DFT results

Q: What does r²SCAN give for IrCoCu2Al6 (P3m1) (+4.5% shear strain between [0001] and [1-100])?
A: The electronic density of states near the Fermi level (within about 0.2 eV) is 0.233 states/eV per atom, the elastic strain energy is 8.188 meV atom⁻¹ and the shear stress is 3.922 GPa.

Task: estimate the MACE-MPA-0 (machine-learned potential) result for MgCdMn4S2Se4 (P1) (remark: not the ground state).
Answer: ΔEf -0.63 eV per atom

Q: What does SevenNet-l3i5 (machine-learned potential) give for Cu2InAlO4 (P2/m) (-0.5% biaxial strain in the (100) plane)?
A: The atomic volume is 12.1 Å³ per atom.

Q: What does GGA-PBEsol give for Fe4PtPdNi2 (Cmmm) (at 10 GPa)?
A: The longitudinal wave speed cL in a polycrystal is 5.981 km/s, the polycrystalline shear wave velocity is 3.124 km/s and the Debye temperature ΘD from the average sound velocity is 459.7 K.

Task: estimate the GAM result for Co7Ga3 (C2/m).
Answer: electronic density of states near the Fermi level (within about 0.2 eV) 0.988 states/eV per atom, spin polarisation in the vicinity of the Fermi level -60.53 % and largest local spin magnetic moment μ_spin 1.918 Bohr magnetons

Q: What does MACE-MPA-0 (machine-learned potential) give for MnRhCoAl (P-43m)?
A: The incompressibility is 186 GPa.

Task: estimate the r2SCAN+D3(BJ) result for C4H16B5NO11 (P1) (+1.5% biaxial strain in the (001) plane, other dimensions held) (remark: doubtful: the cell isn't fully relaxed).
Answer: effective mass of electrons 0.71 m_e

Q: What does r²SCAN give for Pr2PdZnO6 (R-3)?
A: The net magnetization is 0.40 μB per atom.

Q: What does r²SCAN give for Mg2Y3 (P4/mmm)?
A: The electronic density of states near the Fermi level (within about 0.2 eV) is 1.212 states/eV per atom.

Q: What does PET-OMat-S (machine-learned potential) give for CoFeAs (P4/nmm)?
A: The wavenumber of the lowest-lying optical phonon at the Brillouin zone centre (negative if imaginary) is 104.0 cm^-1.

Task: estimate the PET-OMat-S (machine-learned potential) result for MgHg3Se3Te (Amm2).
Answer: wavenumber of the lowest-lying optical phonon at the Brillouin zone centre (negative if imaginary) 14.74 cm^-1

Task: estimate the GGA-PBEsol result for NiMoH6 (R-3m) (remark: without LO-TO splitting).
Answer: highest-frequency Γ mode without LO–TO splitting 1676 cm^-1

Task: estimate the MS-PBEl result for Rb2AgP (Cmcm) (remark: doubtful).
Answer: direction-averaged hole mass mh (harmonic mean) 2.099 m_e

Q: What does GGA-PBEsol give for K2CaPbI6 (Fm-3m) (remark: without LO-TO splitting)?
A: The highest-frequency Γ mode without LO–TO splitting is 181 cm^-1.

Task: estimate the PET-OMat-S (machine-learned potential) result for ordered SrMg0.5Cd1.5 (Cm).
Answer: incompressibility 27 GPa

Q: What does HISS+SOC give for TaCo2Al5 (I4/mmm) (at 6 GPa)?
A: The atomic volume is 12.8 Å³ per atom.

Task: estimate the rev-vdW-DF2 result for β-tin selenide (Cmcm).
Answer: incompressibility 36 GPa
When SnSe (Pnma) is measured, the bulk modulus is 31 GPa (isothermal).

Q: What does PET-OMAD-S (machine-learned potential) give for Hf5Bi4 (I4/m)?
A: The atomic volume is 25.5 Å³ per atom.

Q: What does TM give for Y2W (I4/mmm) (at 8 GPa)?
A: The atomic volume is 22.9 Å³ per atom.

Q: What does GGA-PBEsol give for CoAg2Cu2 (I4/mmm) (+2% biaxial strain in the (001) plane)?
A: The strain perpendicular to the (001) plane is -3.429 %.

Task: estimate the GGA-PBEsol result for Li2InBS4 (Ama2).
Answer: ΔEf -0.84 eV per atom

Q: What does r²SCAN give for Sn7Si2C3 (P3m1) (at 4 GPa)?
A: The (V − V0)/V0 is -6.641 %.

Task: estimate the r²SCAN result for CdGa2S2Se2 (P1).
Answer: calculated minimum vertical band gap 2.256 eV

Q: What does GGA-PBEsol give for NaLiRu2S6 (C2)?
A: The atomic volume is 18.0 Å³ per atom.

Q: What does r2SCAN+D3(BJ) give for VZnGa (P63/mmc)?
A: The atomic volume is 13.9 Å³ per atom.

Q: What does r²SCAN give for NiTiO3 (R32) (-4.5% biaxial strain in the (0001) plane) (remark: not the ground state)?
A: The atomic volume is 9.5 Å³ per atom.
In the lab, unstrained NiTiO3 (R-3) shows a volume of 10.08 Å³/atom (diffraction).

Task: estimate the BEEF-vdW result for Ba2RuZnO6 (Fm-3m) (remark: not the ground state).
Answer: atomic volume 13.7 Å³ per atom

Task: estimate the r²SCAN result for cerium bromide (P63/m) (remark: doubtful: the gap is so narrow that the bands may be inverted).
Answer: direction-averaged hole mass mh (harmonic mean) 7.400 m_e

Task: estimate the RPA@r2SCAN result for CoSc2O (R-3m).
Answer: ΔEf -1.53 eV per atom

Task: estimate the GGA-PBEsol result for Sn4Se3Te (Cmmm) (+2.4% biaxial strain in the (010) plane).
Answer: calculated Eg 0.00 eV

Task: estimate the GGA-PBEsol result for Y2PdZnO6 (R-3).
Answer: incompressibility 119 GPa

Task: estimate the mBEEF result for BaAg2SnSe4 (I-42m).
Answer: atomic volume 29.3 Å³ per atom
Measurements on BaAg2SnSe4 (I222) find a volume of 27.81 Å³/atom (298 K, diffraction).